Hg3Mo2O9 in P21/m; HSE06 hybrid DFT; ε_s 6.9
La₂Mo₂O₉ in P1, #1; r2SCAN meta-GGA; ε_s 22.4
Sr₂Al₂O₅ in Ima2, #46; r2SCAN meta-GGA; ε_s 14.6
ZnNiSi₂O₆ in C2/c, #15; r²SCAN+U, with HSE06's ε∞; ε_s 7.1
Zn₃W₂O₉ in P2₁/m, #11; HSE06 hybrid DFT; ε_s 8.3
wolframite-type ScTaO4 in P2/c; HSE06 hybrid DFT; ε_s 21.2
BaZnO2 in P3121; r2SCAN meta-GGA; ε_s 13.6
BaSiO₃ in C2/c, #15; r2SCAN meta-GGA; ε_s 7.7 [experiment: BaSiO3 (P212121): static permittivity = 11.1 (polycrystal, 92.4% dense, Hakki-Coleman resonator)]
olivine Mn₂GeO₄; r²SCAN+U, with HSE06's ε∞; ε_s 10.0
Ca₂V₂O₇ in P-1, #2; r2SCAN meta-GGA; ε_s 13.6
La2Bi4O9 in C2; r2SCAN meta-GGA; ε_s 39.9
hafnon (HfSiO₄); r2SCAN meta-GGA; ε_s 11.6 [experiment: static permittivity = 9.71 (powder, LCR meter at 1 MHz)]
orthorhombic LaBO₃; HSE06 hybrid DFT; ε_s 14.6 [experiment: static permittivity = 12.5 (ceramic, microwave frequency, sintered at about 1200 C)]
corundum-type Mg₄Ta₂O₉ in P-3c1, #165; HSE06 hybrid DFT; ε_s 12.1 [experiment: static permittivity = 10 (ceramic, microwave frequency)]
Ba₃ZnTiWO₉ in P3m1, #156; HSE06 hybrid DFT; ε_s 39.9
CaWO₄ in I4₁/a, #88; r²SCAN+U; ε_s 10.5 [experiment: static permittivity = 10.7 (powder, microwave permittivity measurement)]
ordered Zr₀.₇₅Ti₀.₂₅O₂ in I-42m, #121; HSE06 hybrid DFT; ε_s 37.0
BaLa₂ZnO₅ in I4/mcm, #140; HSE06 hybrid DFT; ε_s 33.7 [experiment: static permittivity = 20.3 (ceramic, microwave frequency)]
triclinic BiNbO₄; r2SCAN meta-GGA; ε_s 47.5 [experiment: BiNbO4 (Pnna): static permittivity = 41.5 (ceramic, microwave, with 0.4 wt% B2O3 sintering aid, sintered 960 C)]
TlBO₃ in R-3c, #167; HSE06 hybrid DFT; ε_s 13.2
ordered Hf₀.₈₇₅Ti₀.₁₂₅O₂ in P-1, #2; HSE06 hybrid DFT; ε_s 20.2
Mn2Mo3O8 in P63mc; r²SCAN, with HSE06's ε∞; ε_s 14.0
perovskite SrBiO₃; r2SCAN meta-GGA; ε_s 30.8
Al₂SnO₅ in Cmcm, #63; r2SCAN meta-GGA; ε_s 15.7
CaMn₂O₄ marokite; r²SCAN, with HSE06's ε∞; ε_s 15.9
BaYCuSe₃ in Cmcm, #63; r²SCAN+rVV10; ε_s 14.3
NaY(SeO4)2 in I-4; r2SCAN meta-GGA; ε_s 10.4
antiperovskite Mg₃AsN in Pm-3m, #221; r2SCAN meta-GGA; ε_s 30.5
Hf₃SnO₈ in P2, #3; HSE06 hybrid DFT; ε_s 17.8 [experiment: Hf3SnO8 (alloy, Pbcn): static permittivity = 13 (dielectric measurement)]
Mg₃V₂O₈ in Cmce, #64; r2SCAN meta-GGA; ε_s 9.0 [experiment: static permittivity = 9.1 (orthorhombic, ceramic, at microwave frequency)]
Ac₃CoO₆ in Cmc2₁, #36; r²SCAN, with HSE06's ε∞; ε_s 16.3
BaUO₄ in Pbcm, #57; r2SCAN meta-GGA; ε_s 15.2